DFT results

With SevenNet-0 (machine-learned potential), we obtain for B3 MgO a volume of 12.3 Å3/atom. When MgO (Fm-3m) is measured, the volume is 9.34 Å³/atom (296 K, diffraction).
Calculations on Zn2SeS (P3m1) (under uniaxial strain of +2% in the [11-20] direction) with r2SCAN+D3(BJ)-ATM (remark: without LO-TO splitting) yield a maximum zone-center phonon frequency (no LO-TO splitting) of 336 1/cm.
Calculations on zinc-blende ZnS (F-43m) (-1% biaxial strain in the (111) plane) with GGA-PBEsol yield a volume of 19.0 Å3/atom. Experimentally, unstrained ZnS (F-43m) has a volume of 19.84 Å³/atom (diffraction).
With PBE0, we obtain for Ga4P3Sb (Amm2) a calculated smallest direct gap of 1.592 eV.
With GGA-PBE, we obtain for WSiC2 (P6_3mc) (under uniaxial strain of -3% in the [0001] direction) a volume of 11.6 Å3/atom.
Calculations on Ba2SrTi3O9 (P3m1) (under uniaxial strain of -1% in the [1-100] direction) with GGA-PBE yield a lattice constant a of 5.660 Å, a c lattice constant of 7.018 Å, a volumetric mass density of 5.499 g/cc, a mean nearest-neighbour (NN) spacing of 2.053 Å, a d_min(Ti–first shell) of 1.860 Å and a distance from titanium to the furthest atom in its first coordination sphere of 1.937 Å.
With GGA-PBEsol, we obtain for ZrAl2 (Fd-3m) (remark: doubtful: differences from other cells or methods may come from unequal k-meshes, smearings or other settings) a polycrystalline longitudinal sound velocity of 7.353 km/s, a shear sound speed (polycrystalline) of 4.589 km/s and an elastic Debye temperature θ_D of 581.5 K.
Calculations on AuLi2F3 (I4/mmm) with GGA-PBEsol (remark: doubtful: it includes the strain energy of another functional's geometry) yield a formation energy of -1.82 eV atom⁻¹.
Calculations on HfSn3S7Se (P3m1) (4.5 GPa) with SevenNet-0+D3(BJ) (machine-learned potential) yield a volume of 20.3 Å3/atom.
Calculations on PbCdSeTe (R3m) with MACE-MPA-0 (machine-learned potential) (remark: without LO-TO splitting) yield a maximum zone-center phonon frequency (no LO-TO splitting) of 118 1/cm.
Calculations on Mn2Ir2SnSi (Pmn2_1) (-1% (001) biaxial strain) with GGA-PBE yield a distance from tin to the furthest atom in its first coordination sphere of 2.895 Å and a strain component in the direction normal to (001) of 1.026 %.
With r²SCAN, we obtain for a freestanding sheet of Al2SeS an E_vac − E_VBM of 5.44 eV.
With r2SCAN+rVV10, we obtain for VS2 (P-3m1) (+1.2% (0001) biaxial strain) a volume of 17.4 Å3/atom.
Calculations on AgCu2Ti2 (R3m) with vdW-DF-cx (remark: doubtful: it includes the strain energy of another functional's geometry) yield a formation energy of 0.13 eV atom⁻¹.
With GLLB-SC, we obtain for PI3 (R-3) (2 GPa) a harmonic mean of the directional hole effective masses of 1.515 m_e.
Calculations on ZrWMo2Se2Te6 (Pm) with rev-vdW-DF2 yield a density of states within about 0.4 eV of the Fermi energy of 0.440 states/eV per atom.
With GGA-PBE, we obtain for GeAs2S2Te2 (I-4m2) a density of states within about 0.2 eV of the Fermi energy of 0.325 states/eV per atom.
Calculations on CoPtGeSi (Pmn2_1) with MACE-MPA-0 (machine-learned potential) yield a frequency of the lowest Γ-point optical mode (negative values denote imaginary frequencies) of 65.67 1/cm.
With DFT-LDA, we obtain for CoAgCu4 (Cm) a density of states within about 0.2 eV of the Fermi energy of 0.977 states/eV per atom, a spin polarisation near the Fermi level of -66.85 % and a largest single-site spin moment (m_max) of 1.369 μ_B.
Calculations on Cs2Pb2Cl3Br3 (P-4m2) with GGA-PBE yield a volume of 40.5 Å3/atom.
With SCAN, we obtain for NaLiO2 (P6_3/mmc) a calculated smallest direct gap of 2.850 eV.
With DFT-LDA, we obtain for HfZr (P-6m2) (4.5 GPa) a density of states within about 0.2 eV of the Fermi energy of 0.931 states/eV per atom.
With DFT-LDA, we obtain for Ag5NiSn2 (Pmm2) (+2.4% uniaxial strain along [001], other dimensions held) a density of states within about 0.2 eV of the Fermi energy of 0.334 states/eV per atom, an E_strain of 4.534 meV/atom and a uniaxial stress (tension positive) of 3.417 GPa.
With r²SCAN, we obtain for GeC5 (P3m1) a calculated electronic band gap of 1.21 eV.